First-principles data

Compound; Symmetry; Case; Functional; Result; experiment
ordered Ga0.5In0.5P; P3m1, trigonal; -; PET-OMat-S (machine-learned potential); average volume per atom 23.6 Å³ per atom; -
zinc-blende boron arsenide; -; pressure: 2.5 GPa; GW (G0W0@PBE); calculated minimum direct energy gap 4.130 eV; BAs (zinc blende, F-43m) at ambient pressure: smallest direct gap 4.12 eV (300 K, spectroscopic ellipsometry)